DFT results

formula	symmetry	system	theory	computed band gap [eV]	measured
H16Na2O12S	P-1	+2.25% equibiaxial strain in (001)	HSE06+D3	7.0	-
LaCuSO	R3m	-	LDA+U	2.2	LaCuSO (P4/nmm): band gap = 3.1 eV
S	Pnnm	-	HSE06+D3(BJ)	3.2	S (native sulfur, Fddd): band gap = 2.6 eV (approximate)
CdPb2SnTe4	R3m	-	HSE06 hybrid DFT	0.5	-
Cl3Y	Pmmn	-	HSE06 hybrid DFT	5.2	-
Si3U	Pm-3m	-	DFT-LDA	0.0	band gap = 0 eV (a metal, no gap)
Cu2HfHgS3Se	Cm	-	HSE06 hybrid DFT	1.5	-
Co2Fe2Ni2Pd	Cm	R3m site ordering, fraction of unlike pairs = 25%	HSEsol	0.0	-
AgSbSn	P3m1	+1% equibiaxial strain in (0001)	HSE06 hybrid DFT	0.0	-
BaNbF6	Fm-3m	on the lattice of SrNbF6	WC	0.0	-
wadsleyite (Mg2SiO4)	Imma	+2.4% biaxial strain in the (001) plane	DFT (PBEsol)	4.4	unstrained Mg2SiO4 (forsterite, Pnma): band gap = 8.4 eV (single crystal)
GeNi2Pt3Si4	Amm2	-	DFT (PBEsol)	0.0	-
C2H6N10S2	P-1	external pressure of 1.5 GPa	HSE06+D3(BJ)	3.3	-
GePd3SiTi	P-6m2	-	DFT (PBEsol)	0.0	-
CuMnS2	P63/mmc	lattice parameters set to CuCoS2 values	DFT (PBEsol)	0.0	-
In2Al2NAs3	Cmmm	-	DFT (PBEsol)	0.0	-